Computed values

We ran PBEsol on La₂Ru₄ZnSn₃ in P4̄m2, tetragonal and found that its volume is 20.8 Å³ per atom.
We ran PBEsol on WMn₂Pt in P4/mmm, tetragonal (uniaxial strain ε = +0.8% along [110]) and found that its volume is 13.0 Å³ per atom.
When In₆AlP₆Sb in R3m, rhombohedral is calculated with GFN1-xTB (tight binding), the volume is 26.5 Å³ per atom.
We ran PBEsol on L21 TiFe₂Sn and found that its volume is 13.2 Å³ per atom. When it is measured, the volume is 13.96 Å³/atom (diffraction).